With BEEF-vdW, we obtain for the palladium tin phosphide PdSn3P4 (space group #25) a density of states within about 0.4 eV of the Fermi level of 0.273 states/eV per atom.

Calculations on CaRhO6Br (space group P312) (-1.2% biaxial strain in the (0001) plane) with BLYP yield a volume of 13.2 Å³ per atom.

Calculations on the rubidium potassium copper hydride RbKCu2H4 (space group #216) with PET-OMat-S (machine-learned potential) yield a volume of 14.5 Å³ per atom.

With DFT (PBEsol), we obtain for the tantalum niobium tungsten carbide TaNb6WC4 (space group #156) (at 8 GPa) a density of states within about 0.4 eV of the Fermi level of 0.443 states/eV per atom.

With DFT (PBEsol), we obtain for the lithium actinium iron hydride LiAcFeH6 (space group #156) a mean electron effective mass of 0.86 electron masses.

Calculations on the copper cadmium gallium telluride CuCd2GaTe4 (space group #121) with HSE06 hybrid DFT yield a volume of 31.4 Å³ per atom.

Calculations on the potassium calcium lead iodide K2CaPbI6 (space group #225) with PET-OMAD-S (machine-learned potential) yield a volume of 46.7 Å³ per atom.

With HSE06 hybrid DFT, we obtain for CdSrH4F8 (space group #22) a formation energy of -2.35 eV per atom.

Calculations on the gallium aluminum phosphide GaAl2P3 (space group #9) (uniaxially strained by +2% along [100]) with SevenNet-0 (machine-learned potential) yield an energy relative to the unstrained cell of 2.270 meV/atom and a uniaxial stress, positive in tension of 1.803 GPa.

Calculations on the palladium niobium sulfide Pd3Nb2S8 (space group #164) with SCAN+rVV10 yield a theoretical smallest direct gap of 1.558 eV.

Calculations on the molybdenum selenide Mo4Se3 (space group #166) with rSCAN (remark: doubtful: it includes the strain energy of another functional's geometry) yield a formation energy of 0.08 eV per atom.

With r2SCAN meta-GGA, we obtain for Sr2ZrSnO6 (space group Fm-3m) a theoretical band gap of 5.01 eV.

With r2SCAN meta-GGA, we obtain for intermetallic Ru4CoNi3 (space group #44) a volume of 12.2 Å³ per atom.

With HSEsol, we obtain for the rubidium lanthanum yttrium telluride Rb2LaYTe4 (space group #10) a theoretical smallest direct gap of 2.073 eV and a hole mass (harmonic mean over directions) of 0.396 m_e.

With rVV10, we obtain for C7H7BrO4 (space group P-1) (remark: without LO-TO splitting) a highest zone-center phonon frequency of 3451 cm⁻¹.

With optB86b-vdW, we obtain for GeSi6C (space group #38) (+1.5% uniaxial deformation along [001], cell otherwise fixed) a density of states within about 0.2 eV of the Fermi level of 0.084 states/eV per atom.

Calculations on the sodium beryllium arsenide NaBeAs (space group #194) ((10-10) plane strained biaxially by +2%) with DFT-LDA yield a theoretical band gap of 1.09 eV.

With AM05, we obtain for Na2Hg2GeSn (space group P-6m2) a reflectance at 589 nm of 62.69 %, a refractive index at 589 nm of 3.635, an extinction coefficient at 589 nm of 4.181, a refractive index at 193 nm of 0.615 and an extinction coefficient at 193 nm of 1.567.

With BEEF-vdW, we obtain for C10H6F2N4 (space group #2) a volume of 11.2 Å³ per atom. In experiments on it, the volume is 10.78 Å³/atom (293 K, diffraction).

Calculations on PtNb2Te6 (space group C2/m) (at 2 GPa) with r²SCAN+rVV10 yield a volume of 26.0 Å³ per atom.

With HSE06 hybrid DFT, we obtain for the magnesium niobium oxide Mg4Nb2O9 (space group #150) (ordered, space group P321, 8% unlike pairs) a formation energy of -2.76 eV per atom. As measured, Mg4Nb2O9 (P-3c1) has a formation enthalpy of -4424 kJ/mol (powder, DSC heat of reaction of MgO with Nb2O5).

Calculations on Zr4Fe7Ge6 (space group Im-3m) (+1.5% biaxial strain in the (001) plane) with r2SCAN meta-GGA yield a density of states within about 0.4 eV of the Fermi level of 0.773 states/eV per atom, a spin polarisation near the Fermi level of -41.39 %, a largest spin moment on one atom of 2.758 μB, an energy relative to the unstrained cell of 2.597 meV/atom and a mean in-plane stress, positive in tension of 2.260 GPa.

Calculations on C8H18As2O4 (space group C2/m) with r²SCAN+D3(BJ) yield a mean electron effective mass of 4.13 electron masses.

Calculations on intermetallic FeCo2Pt3 (space group #8) with MACE-MPA-0 (machine-learned potential) (remark: doubtful) yield an elastic constant C44 of 59.69 GPa, a Poisson's ratio (Hill average) of 0.338, a longitudinal speed of sound in a polycrystal of 4.553 km/s, a transverse speed of sound in a polycrystal of 2.255 km/s and an elastic Debye temperature of 313.9 K.

Calculations on the rubidium platinum sulfide Rb2Pt3S4 (space group #69) ((001) plane strained biaxially by -3%) with WC yield a theoretical smallest direct gap of 1.389 eV.

Calculations on intermetallic Nb4Mo8IrRh3 (space group #8) ((001) plane strained biaxially by -1.5%) with r²SCAN+SOC yield a density of states within about 0.4 eV of the Fermi level of 1.001 states/eV per atom.

Calculations on Sn3Si6C (space group #44) ((001) plane strained biaxially by -0.5%) with r2SCAN meta-GGA yield a volume of 21.6 Å³ per atom.

With MEAM (force field), we obtain for intermetallic FeCo3 (space group #59) (at 5 GPa) a volume of 11.1 Å³ per atom.

With DFT (PBEsol), we obtain for SrCa3S4 (space group Cmmm) a volume of 23.4 Å³ per atom.

With r2SCAN meta-GGA, we obtain for Cu2SnS2Se (space group Cmc21) (remark: without LO-TO splitting) a highest zone-center phonon frequency of 348 cm⁻¹.

Calculations on GaBN2 (space group #39) with r²SCAN+rVV10 yield a theoretical smallest direct gap of 3.705 eV.

With rVV10, we obtain for C2H10N2O5 (space group P21212) a lowest optical phonon at the zone centre (negative if imaginary) of 70.89 cm⁻¹.